* MgNb₂O₆ (P-31m): r2SCAN ΔEf -2.9 eV per atom; vs experimental value: MgNb2O6 (Pbcn): formation enthalpy -2576 kJ/mol (powder, DSC heat of reaction of MgO with Nb2O5)